DFT results

bcc Na was studied in HSEsol, where its a-axis lattice constant equals 4.201 Å. Measurements on it find a = 4.22 Å (bcc). Within r2SCAN, Zn2MoO4(TeO3) (P21) is found to have an a-axis lattice constant of 5.163 Å, a unit cell dimension b of 8.430 Å, a unit cell dimension c of 7.267 Å and a beta of 99.53 °. PbFeO(BO3) (Pnma) was studied in vdW-DF3-opt2, where its a-axis lattice constant equals 6.564 Å, its unit cell dimension b equals 5.922 Å and its unit cell dimension c equals 8.775 Å. When PbFeO(BO3) (Pnma) is measured, a = 6.984, b = 5.974, c = 8.345 Å (diffraction, on the paper's own axes). Within PBE, TeCl4 (C2/c) (remark: it relaxed far from the starting structure) is found to have an a-axis lattice constant of 18.895 Å, a unit cell dimension b of 10.807 Å, a unit cell dimension c of 17.210 Å and a beta of 115.41 °. Within r2SCAN+rVV10, mullite-type Bi2Ga4O9 is found to have an a-axis lattice constant of 7.914 Å, a unit cell dimension b of 8.276 Å and a unit cell dimension c of 5.886 Å. As measured, Bi2Ga4O9 (Pbam) has a = 7.64, b = 8.114, c = 5.794 Å (293 K, diffraction, on the paper's own axes). K2Ce(PO4)2 (I41/amd) was studied in MS2, where its a-axis lattice constant equals 6.852 Å and its unit cell dimension c equals 17.691 Å. In experiments on K2Ce(PO4)2 (I41/amd), a = 7.032, c = 16.68 Å (diffraction). L10 FePt (P4/mmm) was studied in PBE0, where its a-axis lattice constant equals 2.760 Å and its unit cell dimension c equals 3.749 Å. Measurements on it find a = 2.722, c = 3.7 Å (diffraction). KCu4AsS4 (P21) was studied in LAK, where its a-axis lattice constant equals 6.603 Å, its unit cell dimension b equals 6.566 Å, its unit cell dimension c equals 9.766 Å and its beta equals 103.64 °. face-centered cubic Ir was studied in revTPSS, where its a-axis lattice constant equals 3.826 Å. In experiments on it, a = 3.84 Å (fcc, 298 K). Within BEEF-vdW, Mo2N (I41/amd) is found to have an a-axis lattice constant of 4.261 Å and a unit cell dimension c of 8.039 Å. In experiments on it, a = 4.21, c = 8.06 Å (tetragonal). CsCl-type LaAg was studied in revPBE+D3, where its a-axis lattice constant equals 3.748 Å. Experimentally, LaAg (Pm-3m) has a = 3.814 Å (CsCl type, polycrystal, 298 K, X-ray diffraction). Within vdW-DF-cx, La4Cu6MnS10 (P-1) is found to have an a-axis lattice constant of 6.459 Å, a unit cell dimension b of 7.267 Å, a unit cell dimension c of 8.751 Å, an α of 83.30 °, a beta of 74.27 ° and an interaxial angle gamma of 89.88 °. RbBa2P5O15 (Pc) was studied in BEEF-vdW, where its a-axis lattice constant equals 8.890 Å, its unit cell dimension b equals 7.466 Å, its unit cell dimension c equals 14.184 Å and its beta equals 128.61 °. Within PBE, CsCl-type TlBr (Pm-3m) is found to have an a-axis lattice constant of 4.053 Å. Experimentally, it has a = 3.968 Å (CsCl type). chalcopyrite CdGeAs2 (I-42d) was studied in MS2, where its a-axis lattice constant equals 5.937 Å and its unit cell dimension c equals 11.236 Å. Experiment gives it a = 5.943, c = 11.217 Å (chalcopyrite, 298 K). Pb2Nb2O3(SeO3)4 (C2/c) was studied in optB86b-vdW, where its a-axis lattice constant equals 26.694 Å, its unit cell dimension b equals 7.027 Å, its unit cell dimension c equals 7.691 Å and its beta equals 94.01 °. rock-salt GdAs was studied in LDA, where its a-axis lattice constant equals 5.745 Å. In experiments on GdAs (Fm-3m), a = 5.862 Å (298 K). ottemannite Sn2S3 was studied in BEEF-vdW, where its a-axis lattice constant equals 9.321 Å, its unit cell dimension b equals 3.820 Å and its unit cell dimension c equals 14.661 Å. In the lab, it shows a = 8.878, b = 3.751, c = 14.02 Å (diffraction, on the paper's own axes). L21 Co2MnSn was studied in OFR2, where its a-axis lattice constant equals 5.912 Å. In the lab, it shows a = 5.991 Å (D0_3). β-HfB2O5 was studied in revTPSS, where its a-axis lattice constant equals 4.388 Å, its unit cell dimension b equals 6.923 Å, its unit cell dimension c equals 8.993 Å and its beta equals 90.74 °. In experiments on it, a = 4.385, b = 6.906, c = 8.976 Å (X-ray diffraction, on the paper's own axes). InCl3 (C2/m) was studied in vdW-DF-cx, where its a-axis lattice constant equals 6.435 Å, its unit cell dimension b equals 11.136 Å, its unit cell dimension c equals 6.421 Å and its beta equals 109.06 °. In the lab, InCl3 (C2/m) shows a = 6.415, b = 11.09, c = 6.292 Å (229.99 K, X-ray diffraction, on the paper's own axes). Within RPBE, beta-Cs2SO4 is found to have an a-axis lattice constant of 9.018 Å, a unit cell dimension b of 6.451 Å and a unit cell dimension c of 11.570 Å. In the lab, Cs2SO4 (Pnma) shows a = 6.26 Å (oP28, on the paper's own axes). Within LAK, CaAlSiN3 (Cc) is found to have an a-axis lattice constant of 9.866 Å, a unit cell dimension b of 5.661 Å, a unit cell dimension c of 5.053 Å and a beta of 90.10 °. Within r2SCAN+rVV10, Ca(OH)2 (P-3m1) is found to have an a-axis lattice constant of 3.568 Å and a unit cell dimension c of 4.762 Å. Measurements on it find a = 3.6, c = 4.9 Å (CdI2 type).